How well do first-principles methods describe RbGa3 (I-4m2)?

Lattice constant a. Calculations give 6.431 Å with PBE. Measurements give 6.315 Å (Ga3Rb type).

Lattice constant c. Calculations give 15.24 Å with PBE. Measurements give 15 Å (single crystal, single-crystal X-ray diffraction).